B2 ScRu in Pm-3m, #221, under 12 GPa by MACE-MPA-0 (machine-learned potential) -> mean atomic volume 15.5 Å3/atom; vs experiment: ScRu (Pm-3m) at ambient pressure: volume = 16.43 Å³/atom (diffraction)